SevenNet-l3i5 (machine-learned potential) gives Ga2Al3As5 in Cm a V/N of 24 Å³/atom. DFT-HSE06 gives tetragonal intermetallic Nb<sub>2</sub>VRh in P4/mmm a V/N of 16 Å³/atom. PET-OMat-S+D3(BJ) (machine-learned potential) gives Bi2Se3 in R-3c a V/N of 31 Å³/atom. When Bi2Se3 (R-3m) is measured, the volume is 28.38 Å³/atom (diffraction). DFT-r2SCAN predicts that tetragonal intermetallic Zr<sub>2</sub>NbAu in P4/mmm has a V/N of 20 Å³/atom. DFT (LDA) gives monoclinic intermetallic IrPtAg<sub>2</sub>Cu<sub>6</sub> in Pm a V/N of 13 Å³/atom. DFT-r2SCAN predicts that monoclinic Sn<sub>2</sub>Pt<sub>2</sub>S<sub>7</sub>Te in Cm has a V/N of 23 Å³/atom. WC predicts that IrPt2Al2 in P-3m1 has a V/N of 15 Å³/atom. HISS+SOC gives tetragonal intermetallic TaTiRu<sub>6</sub> in P4/mmm a V/N of 14 Å³/atom. PET-OMat-S (machine-learned potential) gives trigonal scandium copper aluminum oxide ScCu<sub>2</sub>AlO<sub>4</sub> in P-3m1 a V/N of 12 Å³/atom. SCAN gives rhombohedral intermetallic CrAlGa<sub>3</sub> in R-3m a V/N of 17 Å³/atom. vdW-DF3-opt2 gives tetragonal hafnium gallium antimonide Hf<sub>2</sub>GaSb<sub>3</sub> in P-4m2 (pressurized to 1.5 GPa) a V/N of 22 Å³/atom. r2SCAN+rVV10 predicts that AgCuCdSnSe4 in I-4 has a V/N of 26 Å³/atom.